Relaxed structures from a DFT study of Bi on Ge's site in GeO2 (P42/mnm)

They can include metastable forms and reference structures, such as a clean host or a free molecule. Learned potentials proposed many of the starting structures, and made any amorphous part.

A periodic cell (BiGe31O64, charge +1), relaxed in r2SCAN:
96
Lattice="0 8.8233 -5.7402 8.8233 0 -5.7402 -8.8233 0 -5.7402" pbc="T T T"
O 0.901 7.916 -15.629
O -1.357 7.471 -14.345
O 0.862 3.546 -12.922
O -0.86 5.265 -12.911
Ge -2.204 6.622 -12.904
Ge 2.218 6.606 -12.912
O -3.562 7.964 -12.91
O 0.868 7.955 -12.886
O 5.277 7.962 -12.923
O -1.319 3.021 -11.482
Ge 0.008 4.409 -11.482
O 1.359 5.746 -11.481
O -3.066 5.757 -11.482
O 7.383 7.39 -11.482
O -5.807 7.508 -11.482
O -1.345 7.481 -11.482
O 3.077 7.465 -11.482
Ge 4.415 8.816 -11.482
O -3.562 3.562 -10.055
O -5.26 5.263 -10.055
O -0.86 5.265 -10.053
Ge -2.204 6.622 -10.059
Ge 2.218 6.606 -10.051
O -3.562 7.964 -10.053
O 0.868 7.955 -10.078
Ge -2.247 2.247 -10.03
Ge 2.254 2.256 -10.015
O 0.861 3.546 -10.041
O 5.265 3.558 -10.042
O 3.557 5.268 -10.042
Ge -6.576 6.577 -10.03
Ge 6.569 6.571 -10.015
O 5.277 7.962 -10.041
O -0.903 0.906 -9.892
O -3.088 1.367 -8.602
O 1.355 1.355 -8.606
O 5.734 1.367 -8.622
O -5.746 3.079 -8.642
O -1.368 3.091 -8.601
O 3.077 3.08 -8.582
O 7.457 3.09 -8.622
Ge -4.412 4.413 -8.609
Ge -0.001 4.413 -8.612
Ge 4.412 4.413 -8.614
O -7.456 5.734 -8.602
O -3.077 5.746 -8.641
O 1.367 5.734 -8.622
O 5.746 5.747 -8.582
O -5.736 7.458 -8.601
O -1.357 7.47 -8.62
O 3.088 7.459 -8.622
Ge -0.002 0.001 -8.521
O 0.901 7.915 -7.334
O -5.278 0.865 -7.182
O 3.559 0.861 -7.171
Ge -2.219 2.219 -7.171
Ge 2.202 2.203 -7.165
Ge 6.576 2.247 -7.193
Ge -6.569 2.256 -7.208
O -3.558 3.558 -7.181
O 0.858 3.56 -7.171
O 5.261 3.563 -7.168
O -5.266 5.267 -7.181
O -0.862 5.281 -7.182
O 3.563 5.264 -7.168
Ge -2.254 6.571 -7.209
Ge 2.246 6.577 -7.193
O -0.869 0.871 -7.145
Ge -4.416 0.01 -5.742
Ge -0.001 0.001 -5.742
O 1.344 1.345 -5.742
O 5.801 1.321 -5.742
O -7.386 1.439 -5.741
O -3.078 1.36 -5.741
O -5.736 3.089 -5.741
O -1.36 3.08 -5.741
O 3.065 3.068 -5.742
Ge -4.412 4.413 -5.742
Ge -0.009 4.416 -5.742
Ge 4.411 4.412 -5.742
O -3.087 5.737 -5.742
O 1.321 5.802 -5.741
O -5.279 0.864 -4.301
O -0.869 0.871 -4.338
O 3.56 0.861 -4.313
Ge -2.219 2.22 -4.311
Ge 2.202 2.203 -4.318
O 0.858 3.56 -4.312
O -0.861 5.281 -4.301
Ge -0.002 0.002 -2.962
Ge -4.413 0.001 -2.872
Ge 4.411 0.001 -2.872
O 1.354 1.355 -2.877
Ge 0 4.413 -2.872
O -0.906 0.904 -1.592
Bi 0.003 0 -0.002

A periodic cell (BiGe31O64, charge -1), relaxed in r2SCAN with forces of up to 0.27 eV/Å left:
96
Lattice="0 8.8233 -5.7402 8.8233 0 -5.7402 -8.8233 0 -5.7402" pbc="T T T"
O 0.972 7.839 -15.399
Ge 0 4.415 -14.346
O -1.383 7.466 -14.327
O 0.852 3.556 -12.922
O -0.858 5.273 -12.903
Ge -2.206 6.621 -12.902
Ge 2.219 6.604 -12.904
O -3.567 7.962 -12.895
O 0.866 7.956 -12.855
O 5.267 7.971 -12.922
O 1.472 1.554 -11.477
O -1.333 3.037 -11.476
Ge -4.391 4.391 -11.476
Ge 0.002 4.398 -11.476
Ge 4.414 4.411 -11.476
O 1.363 5.737 -11.476
O -3.062 5.751 -11.477
O 7.271 7.356 -11.476
O -5.82 7.507 -11.476
O -1.357 7.479 -11.476
O 3.086 7.462 -11.476
Bi -8.689 8.693 -11.475
Ge 0.002 8.821 -11.477
Ge 4.426 8.822 -11.476
O -5.254 5.258 -10.062
Ge -2.207 6.621 -10.051
O -3.567 7.962 -10.058
O 0.866 7.957 -10.098
Ge -2.202 2.203 -10.014
Ge 2.253 2.271 -10.023
O -3.546 3.546 -10.047
O 0.852 3.556 -10.029
O 5.271 3.553 -10.027
O -0.858 5.273 -10.049
O 3.563 5.264 -10.032
Ge -6.581 6.58 -9.994
Ge 2.22 6.604 -10.049
Ge 6.555 6.572 -10.022
O 5.266 7.97 -10.03
O -0.919 0.921 -9.813
Ge -4.414 0 -8.605
Ge 4.409 0 -8.606
O -3.116 1.377 -8.578
O 1.361 1.38 -8.588
O 5.707 1.378 -8.634
O -5.742 3.083 -8.633
O -1.378 3.118 -8.578
O 3.082 3.082 -8.58
O 7.446 3.117 -8.634
Ge -4.407 4.408 -8.607
Ge 0 4.415 -8.606
Ge 4.416 4.408 -8.605
O -7.407 5.661 -8.569
O -3.08 5.741 -8.632
O 1.417 5.661 -8.643
O 5.743 5.741 -8.581
O -5.665 7.411 -8.571
O 3.158 7.411 -8.642
O -1.383 7.466 -8.626
Ge -0.011 0.011 -8.516
O 0.973 7.84 -7.553
O -5.285 0.857 -7.182
O 3.552 0.86 -7.163
Ge -2.222 2.222 -7.165
Ge 2.203 2.206 -7.161
Ge 6.621 2.203 -7.197
Ge -6.57 2.272 -7.19
O 5.278 3.545 -7.166
O -3.553 3.553 -7.185
O 0.86 3.565 -7.156
O -5.26 5.264 -7.179
O -0.854 5.287 -7.182
O 3.568 5.258 -7.151
Ge -2.269 6.573 -7.19
Ge 2.242 6.58 -7.217
O -0.872 0.874 -7.121
Ge -4.432 0.01 -5.737
O 5.787 1.333 -5.736
O -3.089 1.363 -5.736
O 1.345 1.355 -5.736
O -5.69 3.121 -5.736
O -1.364 3.09 -5.736
O 3.071 3.064 -5.736
Ge -0.008 4.432 -5.737
O -3.117 5.691 -5.736
O 1.32 5.815 -5.736
O -0.872 0.874 -4.353
O -5.285 0.856 -4.29
O 3.551 0.859 -4.309
Ge -2.221 2.222 -4.307
Ge 2.203 2.207 -4.311
O 0.86 3.565 -4.317
O -0.854 5.287 -4.291
Ge -0.01 0.01 -2.957
O 1.36 1.381 -2.884
O -0.92 0.919 -1.659

A periodic cell (BiGe31O64, atomic moments summing to 0.9 μB), relaxed in r2SCAN with forces of up to 0.28 eV/Å left:
96
Lattice="0 8.8233 -5.7402 8.8233 0 -5.7402 -8.8233 0 -5.7402" pbc="T T T"
O 0.927 7.894 -15.549
O -1.365 7.462 -14.337
O 0.859 3.549 -12.925
O -0.861 5.265 -12.908
Ge -2.205 6.62 -12.906
Ge 2.22 6.604 -12.91
O -3.562 7.964 -12.908
O 0.869 7.954 -12.874
O 5.274 7.964 -12.925
O -1.324 3.023 -11.482
Ge 0.006 4.403 -11.482
O 1.36 5.741 -11.482
O -3.068 5.757 -11.482
O 7.335 7.34 -11.482
O -5.804 7.502 -11.482
O -1.349 7.477 -11.481
O 3.082 7.464 -11.482
Ge 4.421 8.818 -11.482
O -3.558 3.558 -10.058
O -5.265 5.267 -10.058
O -0.86 5.265 -10.056
Ge -2.205 6.62 -10.058
Ge 2.22 6.604 -10.054
O -3.562 7.964 -10.056
O 0.868 7.955 -10.09
Ge -2.235 2.235 -10.019
Ge 2.26 2.262 -10.018
O 0.859 3.549 -10.039
O 5.265 3.558 -10.038
O 3.557 5.268 -10.038
Ge -6.589 6.59 -10.019
Ge 6.562 6.564 -10.018
O 5.273 7.964 -10.038
O -0.928 0.93 -9.811
O -3.113 1.381 -8.589
O 1.363 1.364 -8.597
O 5.711 1.381 -8.635
O -5.743 3.083 -8.641
O -1.381 3.114 -8.589
O 3.08 3.083 -8.583
O 7.442 3.114 -8.634
Ge -4.412 4.413 -8.612
Ge 0 4.413 -8.612
Ge 4.411 4.413 -8.611
O -7.443 5.711 -8.589
O -3.081 5.743 -8.64
O 1.381 5.711 -8.635
O 5.742 5.743 -8.583
O -5.711 7.444 -8.589
O 3.112 7.444 -8.634
O -1.365 7.461 -8.627
Ge -0.001 0.001 -8.516
O 0.927 7.894 -7.415
O -5.275 0.862 -7.185
O 3.56 0.862 -7.168
Ge -2.221 2.221 -7.17
Ge 2.204 2.205 -7.166
Ge 6.589 2.235 -7.204
Ge -6.563 2.263 -7.205
O -3.558 3.558 -7.186
O 0.859 3.561 -7.168
O 5.265 3.558 -7.165
O -5.266 5.268 -7.186
O -0.86 5.277 -7.185
O 3.558 5.267 -7.165
Ge -2.261 6.564 -7.205
Ge 2.234 6.589 -7.204
O -0.87 0.871 -7.133
Ge -4.423 0.008 -5.742
Ge 0 0.001 -5.742
O 1.348 1.349 -5.741
O 5.801 1.324 -5.742
O -3.083 1.361 -5.742
O -7.337 1.488 -5.742
O -5.714 3.111 -5.741
O -1.361 3.084 -5.742
O 3.066 3.068 -5.742
Ge -4.412 4.413 -5.742
Ge -0.007 4.423 -5.742
Ge 4.411 4.412 -5.741
O -3.11 5.714 -5.742
O 1.323 5.802 -5.741
O -5.275 0.862 -4.298
O -0.87 0.871 -4.35
O 3.56 0.861 -4.316
Ge -2.22 2.221 -4.314
Ge 2.204 2.205 -4.317
O 0.859 3.561 -4.316
O -0.86 5.276 -4.298
Ge -0.001 0.001 -2.966
Ge -4.412 0.001 -2.871
Ge 4.411 0.001 -2.871
O 1.363 1.364 -2.886
Ge -0.001 4.413 -2.871
O -0.929 0.929 -1.672
Bi 0.001 -0.001 -0.002

A periodic cell (BiGe77O156, charge +1), relaxed in r2SCAN:
234
Lattice="0 13.235 2.8701 -13.235 0 2.8701 8.8233 4.4117 11.4803" pbc="T T T"
Bi 0.001 0 -0.001
O -5.262 0.863 1.431
O -0.863 5.262 1.431
Ge -2.254 2.254 1.453
O -0.905 0.907 1.594
O -11.791 1.443 2.87
O -7.474 1.352 2.867
O -3.089 1.368 2.881
O 1.356 1.357 2.876
O -10.137 3.098 2.87
O -5.757 3.067 2.867
O -1.368 3.089 2.881
Ge -8.804 4.431 2.87
Ge -4.421 4.422 2.871
Ge -0.001 4.419 2.874
O -7.471 5.764 2.87
O -3.066 5.758 2.867
O 1.348 5.763 2.871
O -5.764 7.471 2.87
O -1.352 7.475 2.867
Ge -4.431 8.804 2.87
Ge -0.009 8.82 2.869
O -3.097 10.137 2.87
O -1.444 11.794 2.87
O -9.679 0.869 4.31
Ge -6.617 2.209 4.303
Ge -2.218 2.218 4.315
Ge 2.205 2.205 4.319
Ge -10.972 2.264 4.338
O -12.368 3.557 4.312
O -7.957 3.561 4.308
O -3.56 3.56 4.3
O 0.857 3.555 4.306
O -9.674 5.278 4.31
O -5.273 5.274 4.302
O -0.856 5.277 4.307
Ge -11.025 6.619 4.308
Ge -6.614 6.614 4.307
Ge -2.208 6.617 4.303
Ge 2.208 6.619 4.306
O -7.957 7.957 4.303
O -3.561 7.958 4.309
O 0.862 7.975 4.301
O -9.665 9.665 4.316
O -5.277 9.675 4.31
O -0.867 9.681 4.31
Ge -6.619 11.025 4.309
Ge -2.263 10.973 4.338
O -3.557 12.367 4.313
O 0.904 12.329 4.465
O -5.758 3.065 5.736
O -1.351 3.069 5.743
O 3.065 3.063 5.744
Ge -8.807 4.428 5.745
Ge -4.412 4.413 5.729
Ge 0.001 4.415 5.742
O -7.472 5.765 5.742
O -3.064 5.758 5.736
O 1.347 5.764 5.738
O -10.167 7.479 5.742
O -5.765 7.472 5.742
O -1.349 7.479 5.737
O 3.065 7.48 5.74
Ge -8.799 8.8 5.743
Ge -4.427 8.808 5.745
Ge 0 8.818 5.743
O -11.912 10.208 5.74
O -7.478 10.167 5.742
O -10.209 11.914 5.74
O -5.764 11.887 5.741
O -1.357 11.881 5.747
Ge -8.819 13.246 5.739
Ge -4.419 13.236 5.745
O -10.153 3.083 5.768
O 1.367 10.147 5.75
O -3.082 10.153 5.768
Ge -0.001 13.237 5.844
Ge -6.617 2.205 7.169
Ge -2.206 2.206 7.175
O -7.958 3.559 7.177
O -3.552 3.552 7.158
O 0.861 3.556 7.175
O 5.272 3.556 7.174
O -9.677 5.277 7.177
O -5.27 5.271 7.158
O -0.856 5.273 7.175
O 3.549 5.268 7.173
Ge -6.614 6.614 7.179
Ge -2.204 6.618 7.169
Ge 2.206 6.618 7.175
O -7.957 7.957 7.181
O -3.559 7.959 7.177
O 0.856 7.96 7.177
O -9.666 9.667 7.167
O -5.276 9.678 7.178
O -0.856 9.684 7.176
O 3.556 9.68 7.173
Ge -10.981 10.982 7.193
Ge -6.619 11.027 7.177
Ge -2.204 11.032 7.19
Ge 2.214 11.02 7.183
O -7.975 12.373 7.17
O -3.555 12.378 7.177
O 0.863 12.372 7.222
O -5.277 14.091 7.177
O -0.866 14.101 7.221
O -5.756 3.064 8.599
O -1.343 3.061 8.607
O 3.066 3.062 8.613
Ge -8.823 4.412 8.61
Ge -4.409 4.41 8.57
Ge 0.003 4.412 8.608
Ge 4.406 4.411 8.607
O -7.478 5.762 8.609
O -3.063 5.756 8.598
O 1.352 5.759 8.612
O 5.737 5.777 8.6
O -5.761 7.479 8.609
O -1.349 7.477 8.607
O 3.068 7.477 8.61
Ge -8.815 8.815 8.615
Ge -4.411 8.824 8.61
Ge 0 8.823 8.611
Ge 4.404 8.832 8.605
O -7.48 10.17 8.611
O -3.062 10.17 8.614
O 1.35 10.168 8.612
O -10.149 11.87 8.62
O -5.764 11.888 8.609
O -1.349 11.891 8.622
O 3.067 11.885 8.611
Ge -8.817 13.236 8.613
Ge -4.415 13.235 8.612
Ge 4.412 13.235 8.61
O -7.478 14.585 8.607
O -3.069 14.586 8.613
O 1.345 14.583 8.621
Ge -0.002 13.237 8.65
O -3.546 3.546 9.999
O 0.866 3.556 10.043
O -5.274 5.275 9.999
O -0.857 5.269 10.043
O 3.563 5.274 10.05
Ge -6.626 6.627 10.037
Ge -2.207 6.615 10.031
Ge 2.207 6.62 10.044
Ge 6.57 6.665 10.028
O -7.967 7.968 10.047
O -3.556 7.963 10.045
O 0.864 7.969 10.043
O -5.267 9.686 10.043
O -0.853 9.688 10.044
O 3.546 9.689 10.04
Ge -6.618 11.029 10.045
Ge 2.202 11.033 10.042
O -7.961 12.379 10.047
O -3.556 12.374 10.046
O 5.265 12.37 10.043
O -9.683 14.091 10.046
O -5.272 14.091 10.045
O 3.547 14.088 10.044
O 5.255 7.98 10.053
Ge -2.207 11.029 10.052
O 0.859 12.376 10.063
O -0.86 14.095 10.063
Ge 2.206 15.442 10.051
Ge -4.411 4.41 11.376
Ge 0.008 4.411 11.476
Ge 4.408 4.402 11.481
O 5.797 5.734 11.481
O -3.055 5.766 11.474
O 1.352 5.759 11.479
O 7.501 7.438 11.481
O -5.778 7.499 11.47
O -1.329 7.494 11.453
O 3.067 7.48 11.478
Ge -4.411 8.829 11.477
Ge 0.016 8.839 11.476
Ge 4.388 8.847 11.478
O -7.476 10.167 11.48
O -3.062 10.168 11.483
O 1.354 10.175 11.479
O 5.755 10.169 11.478
O -5.759 11.883 11.482
O -1.348 11.889 11.484
O 3.06 11.882 11.479
Ge -4.412 13.232 11.479
Ge 0 13.235 11.492
Ge 4.396 13.219 11.476
O -7.477 14.584 11.477
O -3.061 14.578 11.477
O 1.346 14.582 11.484
O 5.741 14.564 11.453
O -5.316 5.317 12.756
O -0.854 5.28 12.908
Ge 2.207 6.622 12.912
Ge -2.149 6.674 12.882
O -3.544 7.967 12.91
O 0.866 7.972 12.91
O 5.254 7.982 12.904
O -5.274 9.672 12.92
O -0.851 9.689 12.912
O 3.546 9.69 12.917
Ge -6.62 11.028 12.914
Ge -2.204 11.03 12.917
Ge 2.203 11.032 12.914
Ge 6.613 11.028 12.912
O -3.556 12.37 12.914
O 0.862 12.373 12.918
O 5.262 12.369 12.911
O -5.269 14.092 12.914
O -0.851 14.087 12.921
O 3.546 14.086 12.912
O 7.957 14.091 12.908
Ge -6.616 15.442 12.901
Ge -2.193 15.429 12.905
Ge 2.205 15.438 12.917
Ge 6.561 15.383 12.882
O 5.268 16.779 12.91
O -5.759 11.884 14.35
Ge -4.411 13.228 14.346
Ge 0.01 13.225 14.349
O -3.043 14.557 14.339
O -5.768 16.29 14.344
O -1.323 16.279 14.339
Ge -4.402 8.827 14.351
O -3.06 10.172 14.354
O -1.345 11.889 14.354
O 1.346 14.58 14.354
O 3.062 16.295 14.354
O -3.507 16.739 15.626
O -3.549 12.384 15.789
Ge -2.157 15.392 15.768
O 0.85 16.784 15.789

A periodic cell (BiGe77O156, charge -1), relaxed in r2SCAN with forces of up to 0.18 eV/Å left:
234
Lattice="0 13.235 2.8701 -13.235 0 2.8701 8.8233 4.4117 11.4803" pbc="T T T"
O -5.276 0.863 1.431
O -0.862 5.277 1.431
Ge -2.203 2.203 1.464
O -0.917 0.917 1.665
O -7.484 1.36 2.869
O -3.12 1.382 2.902
O 1.366 1.386 2.887
O -10.086 3.144 2.87
O -5.753 3.065 2.87
O -1.382 3.12 2.902
Ge -8.79 4.446 2.87
Ge -4.407 4.408 2.866
Ge -0.008 4.427 2.879
O -7.462 5.766 2.87
O -3.064 5.754 2.87
O 1.349 5.77 2.875
O -5.766 7.463 2.87
O -1.36 7.485 2.869
Ge -4.445 8.791 2.87
Ge -0.011 8.838 2.87
O -3.142 10.087 2.87
O -9.677 0.867 4.321
Ge -6.622 2.213 4.306
Ge -2.215 2.215 4.315
Ge 2.203 2.208 4.315
Ge -10.969 2.286 4.324
O -12.362 3.593 4.327
O -7.937 3.581 4.317
O -3.562 3.562 4.309
O 0.859 3.568 4.313
O -9.659 5.302 4.315
O -5.274 5.274 4.297
O -0.853 5.295 4.314
Ge -11.027 6.621 4.307
Ge -6.614 6.615 4.312
Ge -2.213 6.623 4.306
Ge 2.204 6.625 4.307
O -3.58 7.937 4.317
O -7.959 7.958 4.302
O 0.857 7.972 4.297
O -9.668 9.668 4.319
O -5.302 9.66 4.315
O -0.865 9.678 4.321
Ge -6.621 11.027 4.307
Ge -2.283 10.971 4.324
O -3.592 12.362 4.326
O 0.969 12.26 4.681
O -5.756 3.063 5.739
O -1.352 3.073 5.747
O 3.067 3.063 5.74
Ge -8.809 4.434 5.745
Ge -4.415 4.415 5.726
Ge 0 4.42 5.742
O -7.473 5.77 5.745
O -3.063 5.756 5.739
O 1.345 5.768 5.74
O -10.17 7.486 5.744
O -5.769 7.474 5.746
O -1.354 7.483 5.741
O 3.06 7.484 5.742
Ge -8.806 8.806 5.743
Ge -4.433 8.809 5.745
Ge 0.004 8.819 5.747
O -11.924 10.232 5.74
O -7.485 10.169 5.744
O -10.235 11.926 5.74
O -5.77 11.886 5.745
Bi -13.123 13.125 5.739
Ge -8.838 13.248 5.739
Ge -4.427 13.243 5.749
O -10.143 3.094 5.766
O -3.093 10.144 5.765
O 1.417 10.071 5.787
O -1.387 11.872 5.758
Ge -0.012 13.248 5.843
Ge -6.621 2.206 7.171
O -7.958 3.564 7.177
O -3.552 3.551 7.151
O 0.863 3.561 7.173
O 5.261 3.554 7.167
O -9.678 5.284 7.179
O -5.274 5.274 7.153
O -0.854 5.276 7.177
O 3.535 5.264 7.166
Ge -6.62 6.62 7.182
Ge -2.206 6.622 7.171
Ge 2.204 6.619 7.177
O 0.841 7.939 7.186
O -7.964 7.964 7.183
O -3.564 7.959 7.177
O -9.671 9.672 7.164
O -5.284 9.679 7.179
O -0.854 9.683 7.181
O 3.565 9.67 7.197
Ge -10.995 10.994 7.225
Ge -6.626 11.032 7.177
Ge -2.208 11.033 7.185
Ge 2.214 11.02 7.19
O -7.973 12.378 7.167
O -3.568 12.376 7.183
O -5.294 14.088 7.184
O -0.868 14.103 7.246
O 0.862 12.372 7.253
O -5.762 3.062 8.593
O -1.336 3.059 8.6
O 3.065 3.06 8.605
Ge -8.826 4.414 8.608
Ge -4.409 4.409 8.563
Ge 0.006 4.413 8.608
Ge 4.402 4.418 8.602
O -7.483 5.765 8.605
O -3.062 5.761 8.593
O 1.351 5.759 8.611
O 5.706 5.791 8.58
O -5.765 7.484 8.605
O -1.351 7.48 8.61
O 3.071 7.47 8.611
Ge -8.826 8.826 8.62
Ge -4.414 8.827 8.608
Ge 0.001 8.82 8.612
Ge 4.423 8.812 8.613
O -7.484 10.175 8.612
O -3.063 10.168 8.61
O 1.357 10.157 8.62
O -5.769 11.89 8.61
O -1.354 11.889 8.626
O 3.077 11.878 8.62
Ge -8.819 13.231 8.617
Ge -4.419 13.236 8.612
Ge 4.415 13.234 8.612
O -7.483 14.589 8.611
O -3.073 14.587 8.617
O 1.346 14.589 8.626
O -10.074 11.82 8.657
Ge 0.002 13.233 8.656
O -3.549 3.549 9.968
O 0.887 3.568 10.035
O -5.277 5.278 9.974
O -0.855 5.267 10.039
Ge -6.625 6.625 10.038
Ge -2.208 6.617 10.035
Ge 2.21 6.615 10.045
Ge 6.622 6.613 10.02
O -7.966 7.966 10.035
O -3.554 7.973 10.037
O 0.869 7.967 10.042
O -5.263 9.7 10.036
O -0.847 9.69 10.042
O 3.562 9.673 10.046
Ge -6.619 11.031 10.047
Ge -2.207 11.028 10.049
Ge 2.216 11.019 10.042
O -3.561 12.372 10.043
O 5.267 12.366 10.043
O -5.276 14.089 10.047
O 3.545 14.082 10.042
Ge -2.204 15.439 10.044
Ge 2.207 15.442 10.049
O 3.552 5.271 10.05
O 5.278 7.957 10.051
O -7.94 12.393 10.056
O 0.867 12.368 10.068
O -9.682 14.089 10.051
O -0.856 14.092 10.065
Ge -4.423 4.422 11.379
Ge 0.009 4.405 11.472
Ge 4.418 4.408 11.481
O 5.793 5.732 11.482
O -3.045 5.795 11.464
O 1.347 5.763 11.479
O 7.503 7.442 11.482
O -5.791 7.529 11.45
O -1.319 7.503 11.455
O 3.074 7.473 11.477
Ge -4.418 8.833 11.473
Ge 0.02 8.839 11.475
Ge 4.417 8.818 11.479
O -7.47 10.164 11.481
O -3.06 10.17 11.475
O 1.362 10.169 11.476
O 5.762 10.161 11.477
O -5.759 11.884 11.481
O -1.349 11.891 11.48
O 3.066 11.874 11.476
Ge -4.413 13.229 11.479
Ge 0.008 13.227 11.492
Ge 4.396 13.215 11.476
O -7.48 14.585 11.48
O -3.059 14.571 11.47
O 1.344 14.583 11.48
O 5.732 14.553 11.455
O -5.328 5.327 12.686
O -0.852 5.277 12.898
Ge 2.207 6.622 12.913
Ge -2.145 6.695 12.896
O -3.537 8.002 12.897
O 0.889 7.988 12.904
O 5.274 7.961 12.909
O -5.272 9.683 12.92
O -0.833 9.71 12.904
O 3.557 9.679 12.914
Ge -6.615 11.025 12.915
Ge -2.202 11.027 12.913
Ge 2.214 11.022 12.908
Ge 6.613 11.029 12.913
O -3.568 12.347 12.905
O 5.247 12.346 12.904
O 0.871 12.364 12.92
O -5.267 14.09 12.909
O -0.843 14.078 12.904
O 3.525 14.069 12.904
O 7.959 14.087 12.898
Ge -6.619 15.443 12.905
Ge -2.197 15.433 12.899
Ge 2.208 15.437 12.913
Ge 6.542 15.38 12.896
O 5.234 16.772 12.897
O -5.763 11.888 14.349
Ge -4.405 13.226 14.342
Ge 0.005 13.23 14.346
O -2.994 14.482 14.303
O -1.249 16.231 14.303
O -5.797 16.28 14.333
O -2.936 5.975 14.351
Ge -4.409 8.817 14.352
O -3.057 10.173 14.352
O -1.347 11.894 14.351
O 1.341 14.581 14.351
O 7.262 16.173 14.35
O 3.061 16.293 14.353
O -3.442 16.671 15.412
Ge -2.17 15.404 15.736
O -3.552 12.38 15.794
O 0.854 16.787 15.795
